Simulation summary

ordered Zn0.4Hg0.6Te [I-4m2] was studied in B3LYP, where its theoretical electronic band gap equals 0.95 eV.
Within SevenNet-0 (machine-learned potential), Cd7HgSeTe7 [R3m] (remark: without LO-TO splitting) is found to have a top zone-centre optical mode of 162 cm^-1.
TiSn2S4Se2 [C2/m] was studied in DFT (LDA) (remark: doubtful: it includes the strain energy of another functional's geometry), where its E_f equals -0.71 eV per atom.
benzene I (C6H6) (+2.25% (010) biaxial strain, out-of-plane dimension fixed) was studied in HSE06+D3(BJ) (remark: doubtful: the cell isn't fully relaxed), where its theoretical direct band gap equals 5.542 eV, its hole effective mass (harmonic mean over directions) equals 2.486 mₑ, its elastic strain energy equals 0.450 meV per atom and its average in-plane stress (tensile positive) equals 0.222 GPa. In experiments on unstrained C6H6 (Pbca), the band gap is 7.6 eV (lower end of the quoted range of measured gaps).
Within DFT-PBEsol, HgGeSe [Pmn21] (+1.2% biaxial strain in the (001) plane) (remark: doubtful) is found to have a largest Ge–ligand distance in the first coordination shell of 3.015 Å.
Nb2Pd4InGa [Pmmm] ([001], [100] shear strain component = +4.5%) was studied in DFT-r2SCAN, where its mean nearest-neighbour (NN) spacing equals 2.706 Å, its shortest bond length from Nb to its first coordination sphere equals 2.785 Å and its largest Nb–ligand distance in the first coordination shell equals 2.926 Å.
SrCu2Ga2 [P4/nmm] was studied in BEEF-vdW, where its theoretical electronic band gap equals 0.00 eV.
Within DFT-HSE06, Mg3Sn2S2Te3 [R3m] is found to have a theoretical electronic band gap of 0.31 eV.